Computed values

With r2SCAN+rVV10, we obtain for lacunar spinel GaNb₄S₈ a calculated E_g of 0.00 eV. Measurements on it find a band gap of 0.13 eV (cubic lacunar spinel, single crystal, 300 K, infrared reflectivity).
Calculations on zero-dimensional perovskite Cs₄PbBr₆ (geometry optimized at the r²SCAN+rVV10 level) with DD-r2SCANH with spin-orbit coupling yield a calculated E_g of 5.35 eV. Experimentally, Cs4PbBr6 (R-3c) has an optical gap of 3.94 eV (single crystal, 295 K, optical absorption).
With optB88-vdW, we obtain for Ni₃V₂O₈ (Cmce, orthorhombic) a calculated E_g of 0.95 eV. When it is measured, the band gap is 2.29 eV (Kagome staircase, single crystal, 300 K, optical absorption).
Calculations on orthorhombic CsPbBr3 (Pnma) (on the r2SCAN+rVV10 structure) with B3LYP yield a calculated E_g of 3.08 eV.
With HISS, we obtain for CsSmCdSe₃ (Cmcm, orthorhombic) (geometry optimized at the r²SCAN+rVV10 level) (remark: 4f levels left out) a calculated E_g of 3.40 eV. In the lab, it shows a band gap of 2.45 eV (single crystal, (001) face).
Calculations on pyrochlore Y₂Ti₂O₇ (r2SCAN-optimized structure) with HISS yield a calculated E_g of 5.30 eV.
With QSGW, we obtain for Cs2SnI6 (Fm-3m) (on the r2SCAN+rVV10 structure) a calculated E_g of 2.06 eV.
With HSE06 hybrid DFT, we obtain for AsSeI (P2₁/c, monoclinic) (geometry optimized at the r²SCAN+rVV10 level) (remark: it relaxed far from the starting structure) a calculated E_g of 2.05 eV.
With optB88-vdW, we obtain for CaV₂O₆ (C2/m, monoclinic) a calculated E_g of 2.71 eV.
Calculations on B1 LiCl (r2SCAN-optimized structure) with evGW0 yield a calculated E_g of 9.86 eV. In experiments on it, the band gap is 9.4 eV (rock salt, mostly low-temperature values).
Calculations on SrGa2S4 (Fddd) with vdW-DF3-opt2 yield a calculated E_g of 2.67 eV. In the lab, SrGa2S4 (Fddd) shows a band gap of 4.4 eV (orthorhombic).
Calculations on Cs₅P₅Se₁₂ (P-4, tetragonal) (geometry optimized at the r²SCAN+rVV10 level) with HSE06 with spin-orbit coupling yield a calculated E_g of 2.20 eV. Experiment gives it an optical gap of 2.17 eV (approximate absorption edge).
Calculations on Na2In2SiS6 (Cc) (on the r2SCAN structure) with HSE06 hybrid DFT yield a calculated E_g of 3.46 eV. In experiments on Na2In2SiS6 (Cc), the band gap is 3.27 eV (monoclinic).
With r2SCAN0, we obtain for La₂O₂(SO₄) (C2/c, monoclinic) a calculated E_g of 7.93 eV. Measurements on it find a band gap of 5.3 eV (monoclinic).
With TASK, we obtain for SrBi2Nb2O9 (Cmc21) (on the r2SCAN structure) a calculated E_g of 3.25 eV. In experiments on it, the band gap is 3.43 eV (powder, UV-visible absorption edge).
Calculations on rock-salt EuS with vdW-DF2 yield a calculated E_g of 0.00 eV. When it is measured, the optical gap is 1.65 eV (rock salt, 4f-5d transition).
With LAK, we obtain for NaYbS2 (R-3m) a calculated E_g of 0.00 eV. Measurements on it find a band gap of 2.7 eV (optical absorption).
With vdW-DF2, we obtain for K3NaSn3Se8 (P4/nbm) a calculated E_g of 0.99 eV. Experiment gives K3NaSn3Se8 (tetragonal) a band gap of 2.2 eV.
With PBE0, we obtain for chalcopyrite-type ZnSnSb₂ a calculated E_g of 1.04 eV. When it is measured, the band gap is 0.4 eV (chalcopyrite, 298 K).
Calculations on antifluorite K₂Se (Fm-3m, cubic) (geometry optimized at the r²SCAN+rVV10 level) with B3LYP yield a calculated E_g of 3.42 eV.
Calculations on LiCu₃TiS₄ (P-43m, cubic) with HSEsol yield a calculated E_g of 2.58 eV. In the lab, it shows a band gap of 2.23 eV (powder, diffuse reflectance).
With r2SCAN meta-GGA, we obtain for chalcopyrite CdSiAs₂ (I-42d, tetragonal) a calculated E_g of 1.07 eV. Experiment gives it a band gap of 1.55 eV.
Calculations on Ruddlesden-Popper Sr2TiO4 (I4/mmm) (on the r2SCAN structure) with B3LYP yield a calculated E_g of 3.83 eV. Measurements on it find a band gap of 3.5 eV (powder, UV-Vis against BaSO4).
With HSE06 hybrid DFT, we obtain for zinc-blende GaSb (F-43m) a calculated E_g of 0.74 eV. Experiment gives it a band gap of 0.7 eV (cubic, 300 K).
Calculations on rock-salt ScN (Fm-3m) with B3LYP yield a calculated E_g of 1.39 eV. Experiment gives ScN (Fm-3m) a band gap of 0.9 eV.
Calculations on skutterudite EuOs₄Sb₁₂ with DFT (PBE) yield a calculated E_g of 0.00 eV.
Calculations on Pr₂Te₄O₁₁ (C2/c, monoclinic) with r2SCAN0 (remark: 4f levels left out) yield a calculated E_g of 5.81 eV.
With PBEsol with ACBN0's U's, we obtain for cubic Rb₂TeBr₆ (geometry optimized at the r²SCAN+rVV10 level) a calculated E_g of 2.39 eV. In experiments on it, the optical gap is 2.07 eV (powder, UV-visible absorption edge).
With vdW-DF-cx, we obtain for Cr7C3 (Pnma) a calculated E_g of 0.00 eV. Experimentally, Cr7C3 (phase not stated) has a band gap of 0 eV (metallic, no gap).
With B3LYP, we obtain for LaVO₄ (P2₁/c, monoclinic) a calculated E_g of 5.45 eV. In experiments on it, the band gap is 3.4 eV (monoclinic monazite, powder, 300 K, diffuse reflectance).
Calculations on orthorhombic CaSiN₂ (r2SCAN-optimized structure) with r2SCAN0 yield a calculated E_g of 5.80 eV. Measurements on it find an optical gap of 4.16 eV (orthorhombic, powder, diffuse reflection spectrum).
With HSE06, corrected for spin-orbit coupling, we obtain for tellurobismuthite (Bi₂Te₃) a calculated E_g of 0.09 eV. Experimentally, it has a band gap of 0.15 eV (rhombohedral tetradymite, spectroscopy).